shandite-type Ni3In2Se2: calculated and measured properties

Lattice constant c
- calculated, r2SCAN: 14.16 Å
- calculated, PBEsol: 14.08 Å
- lab: 14.202 Å (powder X-ray diffraction)
- lab: 14.214 Å (powder XRD)
- lab: 14.24 Å (295 K, powder XRD)

Lattice constant a
- calculated, r2SCAN: 5.418 Å
- calculated, PBEsol: 5.349 Å
- lab: 5.416 Å (powder X-ray diffraction)
- lab: 5.43 Å (295 K, powder XRD)
- lab: 5.42 Å (powder XRD)